First-principles data

Crystal & Symmetry & Case & Functional & Remark & Result & experiment \\
\hline
TaSe2 & P63/mmc & sheet, 1 layer & optB88-vdW & - & work function 5.62 eV & TaSe2 (P63/mmc): work function = 5.5 eV (film, 4 layers, in-situ ultraviolet photoemission) \\
ordered Zr$_{0.5}$Ti$_{0.5}$O$_{2}$ & I-4m2 & (100) face, 7.8 Å thin film & HSEsol & - & calculated band gap 4.49 eV & bulk Zr0.5Ti0.5O2 (alloy, Pbcn): band gap = 3.65 eV (diffuse reflectance at room temperature) \\
ordered Mg$_{0.25}$Cd$_{0.5}$Zn$_{0.25}$Te & Amm2 & substitutional Sb on the Te site (next to 2 Cd, 1 Mg and 1 Zn), 1 out of 16 & r2SCAN+D3(BJ) & doubtful: it includes the strain energy of another functional's geometry & substitution energy 2.00 eV & - \\
ordered CuGa$_{0.5}$Al$_{0.5}$O$_{2}$ & P-3m1 & substitutional Si on the Ga site, 1 out of 4 & revPBE & doubtful: it includes the strain energy of another functional's geometry & substitution energy -0.46 eV & - \\
ordered Mg$_{2}$Zr$_{0.5}$Ti$_{0.5}$O$_{4}$ & C2/m & neutral vacancy on the Mg sublattice (6-fold site), supercell of 28 atoms & DFT (PBEsol) & - & mean outward shift of the defect site's first shell of neighbours 0.200 Å; largest shift of a host atom 0.341 Å & - \\
cubic NiO & - & - & DFT (PBE) & not the ground state & lattice constant a 4.213 Å; density 6.636 g/cm³; mean distance to the nearest neighbour 2.106 Å; shortest distance between two atoms 2.106 Å & a = 4.177 Å (fcc), density = 6.72 g/cm³ (298 K) \\
Ga3Al2P3As2 & Cm & - & GFN1-xTB (tight binding) & - & bulk modulus 62 GPa & - \\
Pt$_{2}$Ni$_{3}$Cu & P2/m & (001) face, 12.5 Å thin film & DFT (LDA) & - & density of states within about 0.2 eV of the Fermi level 1.772 states/eV per atom & - \\
SnSTe & P3m1 & 2D sheet, 4L & r2SCAN+D3(BJ) & - & cleavage energy 0.35 J/m² & - \\
ScIn$_{3}$O$_{6}$ & Pc & - & MACE-MPA-0 (machine-learned potential) & - & bulk modulus 161 GPa & - \\
ordered Hf$_{0.5}$Ti$_{0.5}$O$_{2}$ & P2$_{1}$2$_{1}$2 & - & HSEsol & - & calculated band gap 4.33 eV & Hf0.5Ti0.5O2 (orthorhombic, Pbcn): optical gap = 3.42 eV (film, annealed, indirect allowed transition, XPS Hf:Ti 0.38:0.62, optical absorption) \\
AlB$_{2}$P$_{2}$Sb & P3m1 & (11-20) face, 3.6 Å thin film & DFT (PBE) & - & electron affinity 4.06 eV & - \\